Calculated properties

formula & symmetry & case & method & volume per atom [Å³/atom] & experimental value \\
\hline
zirconium platinum sulfide (ZrPtS4) & P2/m & +1.5% [010] uniaxial strain & PBE+D3(BJ) & 20 & - \\
vanadium ruthenium nickel germanide (V9Ru2Ni2Ge) & I4/mcm & - & DFT-PBE & 13 & - \\
cesium rubidium manganese oxide (Cs5RbMn2O5) & Cm & - & PBE+U & 28 & - \\
tin selenide (SnSe2) & Fd-3m & - & MACE-MPA-0 (machine-learned potential) & 28 & SnSe2 (P-3m1): volume 25.74 Å³/atom (diffraction) \\
PbCsBrCl2 perovskite & P4/mmm & ε_biax = -2% in the (100) plane & DFT (LDA) & 34 & - \\
Co3PtGe2Si2 & Pm & external pressure of 6 GPa & DFT-r2SCAN & 13 & - \\
Ga2Al2N3As & Cm & - & DFT-PBE & 14 & - \\
YbGeP2 & P3m1 & at 2 GPa & DFT-r2SCAN & 24 & - \\
lead titanium tin oxide (Pb2TiSnO6) & I4mm & ε_biax = +0.5% in the (001) plane & DFT-PBE & 15 & - \\
intermetallic W5Mo3 & P2 & external pressure of 4 GPa & EAM (force field) & 16 & - \\
copper aluminum bromide (CuAlBr4) & Cmmm & - & PBE+D3(BJ) & 25 & CuAlBr4 (P-42c): volume 29.04 Å³/atom (293 K, diffraction) \\
FePd2Pt & Pmmm & -0.8% uniaxial strain along [010] & DFT-PBEsol & 14 & - \\